Calculated properties

DFT-PBEsol run on In2PAs (space group P-4m2) finished: elastic stiffness constant C44 = 38.83 GPa, polycrystalline Poisson's ratio ν (Hill average) = 0.292, estimated Vickers hardness (empirical correlation) = 4.432 GPa, longitudinal sound velocity vl (polycrystalline) = 4.378 km s⁻¹, transverse wave speed cT in a polycrystalline solid = 2.371 km s⁻¹, ΘD (elastic) = 263.6 K
PBE+D3(BJ) run on gallium telluride (space group P63mc) finished: elastic stiffness constant C44 = 10.97 GPa
PET-MAD-S 1.6 (machine-learned potential) run on InGa6ScN8 (space group P-42m) finished: elastic stiffness constant C44 = 123.9 GPa
PET-OMat-S (machine-learned potential) run on Na4SrSe2I2 (space group P4/mmm) finished: elastic stiffness constant C44 = 5.39 GPa, polycrystalline Poisson's ratio ν (Hill average) = 0.347, longitudinal sound velocity vl (polycrystalline) = 2.866 km s⁻¹, transverse wave speed cT in a polycrystalline solid = 1.388 km s⁻¹, ΘD (elastic) = 140.1 K
DFT-PBEsol run on Ir3Ga (space group Pm-3m) finished: elastic stiffness constant C44 = 149.0 GPa, polycrystalline Poisson's ratio ν (Hill average) = 0.357, longitudinal sound velocity vl (polycrystalline) = 4.803 km s⁻¹, transverse wave speed cT in a polycrystalline solid = 2.264 km s⁻¹, ΘD (elastic) = 313.9 K
PET-OMat-S (machine-learned potential) run on BaCa2Bi2 (space group P-3m1) finished: elastic stiffness constant C44 = 19.33 GPa
DFT (LDA) run on ScSb (space group Fm-3m), on the lattice of ScSe finished: elastic stiffness constant C44 = 19.35 GPa, polycrystalline Poisson's ratio ν (Hill average) = 0.347
PET-OMat-S (machine-learned potential) run on Ni3PSn2Cl (space group R3m) finished: elastic stiffness constant C44 = 29.87 GPa
DFT (LDA) run on ZnHgTe2 (space group P3m1), with the lattice vectors of CdHgTe2 finished: elastic stiffness constant C44 = 15.82 GPa, polycrystalline Poisson's ratio ν (Hill average) = 0.249, longitudinal sound velocity vl (polycrystalline) = 2.872 km s⁻¹, transverse wave speed cT in a polycrystalline solid = 1.661 km s⁻¹, ΘD (elastic) = 169.8 K
MACE-MPA-0 (machine-learned potential) run on Zr2InSi (space group P63/mmc) finished: elastic stiffness constant C44 = 78.62 GPa, polycrystalline Poisson's ratio ν (Hill average) = 0.306, longitudinal sound velocity vl (polycrystalline) = 5.040 km s⁻¹, transverse wave speed cT in a polycrystalline solid = 2.663 km s⁻¹, ΘD (elastic) = 314.2 K
MACE-MPA-0 (machine-learned potential) run on ScIn2GaO6 (space group R3) finished: elastic stiffness constant C44 = 65.09 GPa, polycrystalline Poisson's ratio ν (Hill average) = 0.316, longitudinal sound velocity vl (polycrystalline) = 6.452 km s⁻¹, transverse wave speed cT in a polycrystalline solid = 3.349 km s⁻¹, ΘD (elastic) = 486.3 K
PET-MAD-S 1.6 (machine-learned potential) run on MgHgZn6S8 (space group P3m1) finished: elastic stiffness constant C44 = 21.93 GPa, polycrystalline Poisson's ratio ν (Hill average) = 0.326, longitudinal sound velocity vl (polycrystalline) = 4.915 km s⁻¹, transverse wave speed cT in a polycrystalline solid = 2.495 km s⁻¹, ΘD (elastic) = 303.1 K
MACE-MPA-0 (machine-learned potential) run on TaHfC (space group P3m1) finished: elastic stiffness constant C44 = 42.83 GPa, polycrystalline Poisson's ratio ν (Hill average) = 0.316, longitudinal sound velocity vl (polycrystalline) = 4.514 km s⁻¹, transverse wave speed cT in a polycrystalline solid = 2.341 km s⁻¹, ΘD (elastic) = 316.6 K
PET-OMAD-S (machine-learned potential) run on Al3P3N8 (space group R-3m) finished: elastic stiffness constant C44 = 212.3 GPa
DFT-PBE run on rhodium finished: elastic stiffness constant C44 = 179.1 GPa, polycrystalline Poisson's ratio ν (Hill average) = 0.255, longitudinal sound velocity vl (polycrystalline) = 6.107 km s⁻¹, transverse wave speed cT in a polycrystalline solid = 3.504 km s⁻¹, ΘD (elastic) = 479.0 K; vs experiment: C44 = 184 GPa (single crystal), Poisson's ratio = 0.26 (fcc, 298 K, annealed), longitudinal speed of sound = 6190 m/s (fcc, 293 K), transverse speed of sound = 3465 m/s, or 3.465 km/s (polycrystal, 293 K), Debye temperature = 480 K (fcc)
PET-OMat-S (machine-learned potential) run on Hf6AlBSb (space group P-6) finished: elastic stiffness constant C44 = 89.14 GPa
PET-OMAD-S (machine-learned potential) run on ScAlN2 (space group P4/mmm) finished: elastic stiffness constant C44 = 184.3 GPa
MACE-MPA-0 (machine-learned potential) run on MgSiN2 (space group R3m), on the lattice of MgGeN2 finished: elastic stiffness constant C44 = 52.19 GPa
DFT-PBE run on beta′-AgZn (space group Pm-3m) finished: elastic stiffness constant C44 = 54.31 GPa, polycrystalline Poisson's ratio ν (Hill average) = 0.393; vs experiment: C44 = 54.8 GPa (ultrasonic pulse-echo data of Matsuo 1980)
PET-OMAD-S (machine-learned potential) run on Ag9InGaBi (space group P3m1) finished: elastic stiffness constant C44 = 13.03 GPa
SevenNet-l3i5 (machine-learned potential) run on MnCoPd3Cu3 (space group P-4m2) finished: elastic stiffness constant C44 = 57.35 GPa, polycrystalline Poisson's ratio ν (Hill average) = 0.360, longitudinal sound velocity vl (polycrystalline) = 4.622 km s⁻¹, transverse wave speed cT in a polycrystalline solid = 2.159 km s⁻¹, ΘD (elastic) = 304.1 K
MACE-MPA-0 (machine-learned potential) run on Ba3HfSn2O9 (space group P4/mmm) finished: elastic stiffness constant C44 = 84.08 GPa, polycrystalline Poisson's ratio ν (Hill average) = 0.244, longitudinal sound velocity vl (polycrystalline) = 5.930 km s⁻¹, transverse wave speed cT in a polycrystalline solid = 3.449 km s⁻¹, ΘD (elastic) = 464.9 K
PBE+D3(BJ) run on GeSSe (space group P3m1), with the lattice vectors of SnSSe finished: elastic stiffness constant C44 = 8.32 GPa
PET-OMAD-S+D3(BJ) (machine-learned potential) run on Ga2TeSe (space group R3m) finished: elastic stiffness constant C44 = 16.59 GPa
PET-MAD-S 1.6 (machine-learned potential) run on HgCdSeTe (space group R3m) finished: elastic stiffness constant C44 = 11.60 GPa, polycrystalline Poisson's ratio ν (Hill average) = 0.367, longitudinal sound velocity vl (polycrystalline) = 2.963 km s⁻¹, transverse wave speed cT in a polycrystalline solid = 1.360 km s⁻¹, ΘD (elastic) = 143.3 K
SevenNet-l3i5 (machine-learned potential) run on K5ClBr4 (space group I4/mmm) finished: elastic stiffness constant C44 = 5.17 GPa, polycrystalline Poisson's ratio ν (Hill average) = 0.277, longitudinal sound velocity vl (polycrystalline) = 3.063 km s⁻¹, transverse wave speed cT in a polycrystalline solid = 1.703 km s⁻¹, ΘD (elastic) = 169.7 K; vs experiment: KCl0.2Br0.8 (alloy, Fm-3m): Debye temperature = 179 K (single crystal, from elastic constants)
PET-MAD-S 1.6 (machine-learned potential) run on GaAl3B2N6 (space group P3m1) finished: elastic stiffness constant C44 = 119.3 GPa, polycrystalline Poisson's ratio ν (Hill average) = 0.285, estimated Vickers hardness (empirical correlation) = 17.75 GPa, longitudinal sound velocity vl (polycrystalline) = 10.00 km s⁻¹, transverse wave speed cT in a polycrystalline solid = 5.483 km s⁻¹, ΘD (elastic) = 872.6 K
Stillinger-Weber (force field) run on Cd4Zn2S5Te (space group P3m1) finished: elastic stiffness constant C44 = 32.81 GPa, polycrystalline Poisson's ratio ν (Hill average) = 0.276, longitudinal sound velocity vl (polycrystalline) = 5.037 km s⁻¹, transverse wave speed cT in a polycrystalline solid = 2.801 km s⁻¹, ΘD (elastic) = 319.7 K
SevenNet-l3i5 (machine-learned potential) run on W5B2Si (space group I4/mcm) finished: elastic stiffness constant C44 = 146.8 GPa, polycrystalline Poisson's ratio ν (Hill average) = 0.362, longitudinal sound velocity vl (polycrystalline) = 5.478 km s⁻¹, transverse wave speed cT in a polycrystalline solid = 2.546 km s⁻¹, ΘD (elastic) = 363.9 K; vs experiment: Debye temperature = 470 K (calorimetric, low-temperature heat capacity)
SevenNet-l3i5 (machine-learned potential) run on GdYTe2 (space group P-6m2) finished: elastic stiffness constant C44 = 35.04 GPa, polycrystalline Poisson's ratio ν (Hill average) = 0.316, longitudinal sound velocity vl (polycrystalline) = 3.647 km s⁻¹, transverse wave speed cT in a polycrystalline solid = 1.891 km s⁻¹, ΘD (elastic) = 202.3 K
Stillinger-Weber (force field) run on Zn3SeTe2 (space group P3m1) finished: elastic stiffness constant C44 = 22.29 GPa
DFT-PBE run on GaAlBi2 (space group P-4m2), on the lattice of GaAlSb2 (remark: doubtful) finished: elastic stiffness constant C44 = 23.11 GPa, polycrystalline Poisson's ratio ν (Hill average) = 0.363, longitudinal sound velocity vl (polycrystalline) = 3.407 km s⁻¹, transverse wave speed cT in a polycrystalline solid = 1.578 km s⁻¹, ΘD (elastic) = 170.0 K